First-principles data

formula; space group; system; method; remark; result; experimental value
In2AlGaSe6; P1; -; PBEsol; doubtful; directional harmonic mean hole mass ⟨1/mh*⟩⁻¹ 1.109 m_0; -
Nb3In; Pm-3n; +0.5% (110) biaxial strain; HSE06; -; mean atomic volume 18.5 Å³ per atom; unstrained Nb3In (Pm-3n): volume = 18.64 Å³/atom (diffraction)
LaYCu2S4; P-3m1; -; r²SCAN; -; electron effective mass m* 0.81 m_0; -
Mg2Zn3STe4; R3m; -; PBEsol; -; electron effective mass m* 0.12 m_0; -
Sn3Se4TeS; Cm; -; optB88-vdW; -; calculated band gap 0.25 eV; -
In4N3Sb; Pm; -; HSE06; -; lowest optical phonon frequency at Γ (imaginary shown as negative) 38.90 cm⁻¹; -
MgPbSi2Sb4; I-4; -; LDA; doubtful: it relaxed to a cell whose proportions differ from the given one's by over 8%; mean atomic volume 30.1 Å³ per atom; -
VPd2Au; P4/mmm; under uniaxial strain of +0.75% in the [100] direction; rSCAN; -; "N(E) within ~0.2 eV of EF 0.841 states/eV per atom; average electron speed at the Fermi level 4.250 10⁵ m/s"; -
MoNi5; P-62m; -; PBEsol; -; lowest optical phonon frequency at Γ (imaginary shown as negative) 151.3 cm⁻¹; -
AgGeSeS2; C2/m; -; BEEF-vdW; -; mean atomic volume 26.2 Å³ per atom; -
Ca4Mg2BiAsSb2; Pm; -; HSE06; without LO-TO splitting; highest phonon wavenumber at q = 0 (without LO–TO splitting) 296 cm⁻¹; -
Zr4Si7Ge; Cm; -; r²SCAN; -; "volumetric mass density 5.178 g/cm^3; average nearest-neighbor distance 2.581 Å; a 7.405 Å; unit cell dimension b 7.351 Å; c 7.698 Å; conventional unit cell angle β 103.9 degrees"; -
CsRbHgTe; F-43m; -; r²SCAN; -; electron effective mass m* 0.35 m_0; -
Ca3SiO; Imma; +2% biaxial strain in the (001) plane, other dimensions held; r²SCAN; -; "total energy per atom referenced to zero strain 8.046 meV per atom; average in-plane stress (tensile positive) 2.966 GPa"; -
HfFeCoGa; F-43m; -; PBEsol; without LO-TO splitting; highest phonon wavenumber at q = 0 (without LO–TO splitting) 250 cm⁻¹; -
AgCoZnGa; F-43m; keeping the IrCoZnGa lattice; HSE06; -; net magnetization 0.40 μB per atom; -